Simulation summary

1. Ti3VO8 [C2/m, no. 12], +3% [010] uniaxial strain, lateral dimensions fixed: PBEsol nearest-neighbor distance averaged over all atoms 1.944 Å, shortest Ti–neighbor distance in the first coordination shell 1.953 Å, maximum distance from Ti to its first-shell neighbors 1.985 Å
2. PdNi2 [C2/c, no. 15]: PW91 DOS within ~0.2 eV of EF 1.624 states/eV per atom, spin polarization P close to the Fermi level -78.60 %, max. atomic spin moment ms 0.704 μ_B
3. NiAuCuAl [F-43m, no. 216]: PW91 atomic volume 13.9 Å³/atom
4. TaSSe [P63mc, no. 186]: PBE+D3(BJ) enthalpy of formation -1.00 eV per atom
5. cubic SrRuO3 [Pm-3m], at 5 GPa: HSEsol max. atomic spin moment ms 1.232 μ_B; vs observed: SrRuO3 (Pnma): ordered moment = 1.4 μB (for Ru, at a low temperature, by neutron diffraction, on a powder)
6. ordered Hf0.6Ti0.4N [Immm, no. 71]: PBEsol enthalpy of formation -1.95 eV per atom
7. hafnium oxide [Pca21, no. 29]: PBE0@PBE calculated band gap 7.03 eV; vs observed: HfO2 (amorphous): band gap = 5.7 eV (electron energy loss spectroscopy)
8. PtCoAl4 [P4/mmm, no. 123]: PBEsol density 6.272 g/cc, nearest-neighbor distance averaged over all atoms 2.475 Å, length of lattice vector a 4.198 Å, lattice parameter c 5.436 Å, mean Pt-site bond distance (CN = 10) 2.577 Å